Computed values

compound, symmetry, system, theory, remark, result, expt.
Y2ZnAl, Fm-3m, "(110) surface, 12.6 Å film", r2SCAN+D3(BJ)-ATM+SOC, -, work function 3.70 eV, -
BaCaO2, Pnma, "(010) surface, 3.7 Å film", HSEsol, -, electron affinity 0.78 eV, -
intermetallic Ti5Ta2Pd, Fmm2, "neutral O_i defect, vs. pure elements, 32 atoms/cell", PBEsol, -, defect formation energy -5.34 eV, -
BaFe2H6, -, "(10-11) film, about 9 Å thick (on the ordered crystal's own axes), with F for the outermost H", HSE06, -, net moment 0.74 μB per atom, -
tungsten, Im-3m, "Li_W defect, 1 out of 32", PBEsol, -, density of states within about 0.4 eV of the Fermi level 0.441 states/eV per atom, -
orthorhombic AlBN2, #44, "B-site Zn (site 1 of 3), x_Zn = 12.5%", r2SCAN+D3(BJ), -, mean distance from the doped site to its 3 nearest neighbours 1.791 Å, -
calcium hafnium oxide (Ca4Hf4O11), Pm, "La_Hf defect (6-fold site), 1 out of 8", PBEsol, -, net spin moment of the cell 1 μB; largest spin moment on one atom 0.035 μB, -
(001) ε-Au3In surface, -, thickness t = 20.5 Å, r2SCAN, -, surface energy 0.64 J/m², -
intermetallic LaAg4In8, C2/m, -, WC, -, density of states within about 0.4 eV of the Fermi level 0.363 states/eV per atom, -
In3Al3As4Sb2, Cm, "neutral O_i defect, vs. pure elements, 36 atoms/cell", HSE06, doubtful: it includes the strain energy of another functional's geometry, defect formation energy -1.74 eV, -
strontium molybdenum aluminum oxide (Sr2MoAlO6), Fm-3m, "neutral Vac_O defect, 40-atom simulation cell", TM, -, density of states within about 0.4 eV of the Fermi level 0.282 states/eV per atom; spin polarisation near the Fermi level 79.87 %; net spin moment of the cell 6 μB; largest spin moment on one atom 1.654 μB, -
ordered Y2Si2.5Ge0.5, C2/m, -, PBEsol, -, calculated band gap 0.00 eV, -
L12 Ni3Fe, Pm-3m, "Cu substituting for Ni, 1 in 24", PBEsol, -, density of states within about 0.4 eV of the Fermi level 0.882 states/eV per atom; spin polarisation near the Fermi level -60.70 %; net spin moment of the cell 36.93 μB; largest spin moment on one atom 2.871 μB, -
gallium aluminum phosphide (Ga4Al3P7), Imm2, "neutral P_Al defect (site 1 of 2), vs. pure elements, 28 atoms/cell", HSE06, doubtful: it includes the strain energy of another functional's geometry, defect formation energy 3.72 eV, -
thallium mercury chloride (TlHgCl3), Pnma, -, HSE06, -, calculated widest gap near the Fermi level 4.107 eV; calculated gap between filled and empty levels 4.107 eV, "band gap 2.74 eV (single crystal, 292 K, optical absorption edge)"
ruthenium indium oxide (RuInO4), P2/c, "(010) surface, thickness t = 11.4 Å", optB88-vdW, not the ground state; doubtful: it includes the strain energy of another functional's geometry, surface energy 1.13 J/m², -